DFT results

r2SCAN gives ScCo4Si in #187 a mean density of states in a window of roughly ±0.2 eV centred on EF of 0.655 states/eV per atom, a degree of spin polarisation around EF of -36.59 % and a largest local spin magnetic moment μ_spin of 1.768 Bohr magnetons.
PBE gives Ga3Al2Sb5 in #160 (at p = 3 GPa) an average electron effective mass of 0.03 m₀.
PBEsol predicts that InGaSc2N4 in P3m1 (P3m1 order with 40% unlike pairs) has a cell parameter a of 3.452 angstrom, a unit-cell edge length c of 10.64 angstrom, a density of 4.997 g/cc and an average nearest-neighbor distance ⟨dNN⟩ of 2.043 angstrom.
LDA predicts that HT-clinoenstatite MgSiO3 has an atomic volume of 10.5 Å^3/atom. As measured, MgSiO3 (Pbca) has a volume of 10.40 Å³/atom (diffraction).